Simulation summary

HSE06@PBE predicts that Ge5SiN8 (Pm) (at 10 GPa) has a computed Eg^dir of 4.128 eV.

PBE+D3(BJ) gives 8H-SiC (P63mc) (-0.75% biaxial strain in the (0001) plane) an electron effective mass m* of 0.37 m_e. Measurements on unstrained SiC (alpha, wurtzite, P63mc) find an electron mass of 0.6 m_e (300 K).

PBEsol predicts that ScInO3 (R32) (at 8 GPa) has a mean atomic volume of 12 Å³ per atom.

SevenNet-0 (machine-learned potential) predicts that Nb4O5S5 (P-1) has a Hill shear modulus of 11.45 GPa, a VRH Young's modulus of 31.08 GPa, a ν_VRH of 0.356, a longitudinal wave velocity of the polycrystalline aggregate of 4.025 km s⁻¹, a transverse acoustic velocity vT in polycrystalline form of 1.901 km s⁻¹ and a Debye temperature from elastic constants of 224.3 K.

PBEsol predicts that Hg2Zn4Se3Te3 (P3m1) (+4.5% shear strain between [11-20] and [0001]) has an average nearest-neighbor distance of 2.535 angstrom, a d_min(Zn–first shell) of 2.433 angstrom and a longest Zn bond length in the first coordination shell of 2.634 angstrom.

r2SCAN predicts that Mg2Pb (Fm-3m) has a Hill shear modulus of 29.71 GPa, a VRH Young's modulus of 71.72 GPa, a C11 of 74.98 GPa, a C12 of 23.67 GPa, a C44 of 32.77 GPa and a ν_VRH of 0.207. Experiment gives it a shear modulus of 28.3 GPa, a Young's modulus of 68.2 GPa, a C11 of 71.7 GPa, a C12 of 22.1 GPa, a C44 of 30.9 GPa and a Poisson's ratio of 0.21.

HSE06 gives a sheet of Hg2Ga2SSe3 (on the lattice of In2Ga2SSe3) (remark: doubtful: this k-mesh is coarse for a metal) a vacuum work function of 6.4 eV.

PBE gives zinc blende AlSb (remark: without LO-TO splitting) a highest phonon wavenumber at q = 0 (without LO–TO splitting) of 304 1/cm. Experiment gives AlSb (F-43m) a highest zone-centre phonon of 319 cm⁻¹ (infrared reststrahlen reflectivity).

PBE+U gives perovskite DyCoO3 a ΔEf of -2.7 eV atom⁻¹.

PET-OMat-S (machine-learned potential) gives MnFePtCo (P4mm) (-2.4% biaxial strain in the (100) plane) a mean atomic volume of 13 Å³ per atom.

r2SCAN predicts that AgIn (C2/m) (-2.4% biaxial strain in the (001) plane) has a mean atomic volume of 20 Å³ per atom.

PBEsol gives MnCdSb2S2 (Pm) a near-Fermi-level density of states (DOS, window half-width ≈ 0.2 eV) of 0.471 states/eV per atom, a spin polarization near the Fermi level of -23.70 % and a maximum atom-resolved spin moment of 2.924 μB.